Computed values

compound, space group, case, method, remark, result, expt.
Sn4S3Se5, Cm, -1.5% biaxial strain in the (010) plane, HSE06@PBE, -, computed band gap 1.13 eV, -
rock-salt PbTe, Fm-3m, at 6 GPa, PBE, -, computed lowest direct band-gap energy E_dir 0.445 eV, "PbTe (rocksalt, Fm-3m) at ambient pressure: smallest direct gap 0.32 eV (300 K, direct)"
Ba2ZrHfO6, "Fm-3m, no. 225", -, PBEsol, -, theoretical density 7.337 g/cm³; average nearest-neighbour interatomic distance 2.253 Å; a-axis lattice constant 8.338 Å; average nearest-neighbor distance at the 6-coordinate Hf site 2.078 Å, -
Ge2BiSbSe5, "R3m, no. 160", -, r2SCAN, doubtful: the gap is so narrow that the bands may be crossed or inverted, computed lowest direct band-gap energy E_dir 0.265 eV, -
MgScS2I, "I-4m2, no. 119", -, PBEsol, -, mean atomic volume 26.2 A^3/atom, -
Hf3Nb3C5, "Cm, no. 8", "-3% (100) biaxial strain, out-of-plane dimension fixed", MACE-MPA-0 (machine-learned potential), -, elastic strain energy 46.29 meV atom⁻¹; avg. in-plane stress (+ = tension) -20.84 GPa, -
tetragonal perovskite SrRuO3, "I4/mcm, no. 140", -, PBE+rVV10L, -, computed band gap 0.00 eV, "SrRuO3 (Pnma): band gap 0 eV (a metal, no gap)"
Cu2InGaSe4, "I-4, no. 82", +0.75% (110) biaxial strain, PET-OMAD-S+D3(BJ) (machine-learned potential), -, elastic strain energy 0.851 meV atom⁻¹; avg. in-plane stress (+ = tension) 0.818 GPa, -
ordered CdSe0.375Te0.625, "Pm, no. 6", "ordered, space group Pm, 46% unlike pairs", LAK, -, computed band gap 0.94 eV, -
cubic PbTiO3, -, -, LAK, -, E_form -2.65 eV atom⁻¹, "PbTiO3 (macedonite, P4mm): formation enthalpy -1198.7 kJ/mol (298.15 K)"
MoSi2-type Au2Al, -, -, r2SCAN, -, wavenumber of the lowest-lying optical phonon at the Brillouin zone centre (negative if imaginary) 86.72 1/cm, -
hexagonal La2O2S, P-3m1, +2.4% biaxial strain in the (11-20) plane, GW (G0W0@PBE), -, computed lowest direct band-gap energy E_dir 5.039 eV, -
CuZn3Sn2, "Pmm2, no. 25", "+1.5% (100) biaxial strain, out-of-plane dimension fixed", LDA, doubtful, elastic strain energy 4.716 meV atom⁻¹, -
Mn3Bi2O8, "Cmce, no. 64", -, PBE+U, -, net spin moment 0.85 Bohr magnetons per atom, -
GaAl3As4, Amm2, -3% uniaxial strain along [100], HSE06@PBE, -, computed band gap 1.77 eV, "unstrained Ga0.25Al0.75As (alloy, F-43m): band gap 2.0 eV (300 K, indirect, Schottky barrier photoresponse)"
V2TaNbSe8, "C2/m, no. 12", -, PBEsol, -, density of electronic states g(E) within roughly 0.4 eV on either side of the Fermi level 0.806 states/eV per atom, -